## zabuyelite (Li2CO3) in C2/c
HSE06@PBE results
theoretical bandgap: 7.24 eV
experiment: optical gap 7.5 eV (roughly, between 7.1 and 7.6 eV by the onset's assumed shape, at 295 K, by reflection electron energy loss spectroscopy)

## GaAl₃Pb₂O₈ in P1, triclinic
PBE0@PBE results
theoretical bandgap: 5.97 eV

## MgZn4Te5 in R3m, (11-20) surface, 6.6 Å film
RPBE results
theoretical bandgap: 2.01 eV

## Pt, slab cut parallel to the (111) plane, about 14 Å thick, with Au for the outermost Pt
PBEsol results
theoretical bandgap: 0.00 eV

## GaInN₂ in I4̄2d, tetragonal, (110)-oriented surface, 3.4 Å film
PBEsol results
theoretical bandgap: 1.53 eV
experiment: In0.5Ga0.5N (alloy, wurtzite, P63mc): band gap 1.75 eV (film, 295 K, optical absorption)

## TiHf₃SSe₇ in Cm, monoclinic, 2D slab, 1 layer
PBE results
theoretical bandgap: 0.38 eV

## SnTe in R3̄m, rhombohedral
r2SCAN results
theoretical bandgap: 0.00 eV
experiment: SnTe (rock salt): band gap 0.18 eV (300 K, direct)

## In₄Ni in Ccce, orthorhombic, (110)-oriented surface, 8.2 Å film
PBE results
theoretical bandgap: 0.00 eV

## Sr2ZrSnO6 in I4/m
PBE0@PBE results
theoretical bandgap: 6.47 eV

## HfTe₂ in P3̄m1, trigonal, 2D slab, 2 layers
SCAN results
theoretical bandgap: 0.00 eV

## CoSi2, (110) film, about 9 Å thick
PBEsol results
theoretical bandgap: 0.00 eV

## ThOS in P4/nmm, tetragonal, (100)-oriented surface, 9.8 Å film
HSE06 results
theoretical bandgap: 2.92 eV
experiment: ThOS (P4/nmm): optical gap 2.22 eV (at an unstated temperature, by optical absorption, on a single crystal)

## Bi₂BrICl₄, 2D slab
MS2 results
theoretical bandgap: 3.31 eV

## BiSbI₆ in R3, rhombohedral, 2D slab, 1 layer
HSE06@PBE results
theoretical bandgap: 2.93 eV

## W₃SeS₅, 2D slab
HSE06 results
theoretical bandgap: 2.26 eV

## SnSi2Ge3 in Imm2, (010) surface, 18.2 Å film, hydrogen-capped
r2SCAN results
theoretical bandgap: 0.71 eV